{"compound": "Lu-Ni-Ga compound LuNiGa5", "space_group": "P4/mmm", "system": "under biaxial strain of +1.5% in the (001) plane", "method": "PET-MAD-S 1.6 (machine-learned potential)", "V/N [Å3/atom]": 16.9}
{"compound": "Si3C2Ge", "space_group": "Cm", "system": "under biaxial strain of -0.75% in the (001) plane", "method": "LDA", "V/N [Å3/atom]": 12.7}
{"compound": "V2PtAuNi8", "space_group": "P-4m2", "method": "PBEsol", "V/N [Å3/atom]": 11.6}
{"compound": "Cu-Sn-Pb compound Cu2Sn3Pb", "space_group": "Pn-3m", "method": "HISS", "V/N [Å3/atom]": 22.9}
{"compound": "Os2BC3", "space_group": "Fmm2", "method": "PBEsol", "V/N [Å3/atom]": 9.6}
{"compound": "Ta-W-Ru compound TaW4Ru4", "space_group": "I4/mmm", "method": "HISS", "V/N [Å3/atom]": 15.1}
{"compound": "BaClI", "space_group": "C2/m", "method": "optB88-vdW", "V/N [Å3/atom]": 39.9}
{"compound": "ZrCo3B2", "space_group": "P6/mmm", "lab value": "volume = 10.39 Å³/atom (diffraction)", "method": "PBEsol", "V/N [Å3/atom]": 10.0}
{"compound": "B-Ta2O5", "space_group": "C2/c", "lab value": "Ta2O5 (Pmmm): volume = 12.73 Å³/atom (diffraction)", "method": "PET-OMAD-S (machine-learned potential)", "V/N [Å3/atom]": 12.0}
{"compound": "SnGe4Si7", "space_group": "P3m1", "method": "vdW-DF2", "V/N [Å3/atom]": 24.1}
{"compound": "Ca-Mg-Pd-Al compound Ca2MgPd4Al3", "space_group": "P-4m2", "method": "r2SCAN", "V/N [Å3/atom]": 19.4}
{"compound": "Ta-Nb-Mo compound TaNb2Mo3", "space_group": "P4/mmm", "method": "PET-OMat-S (machine-learned potential)", "V/N [Å3/atom]": 16.9}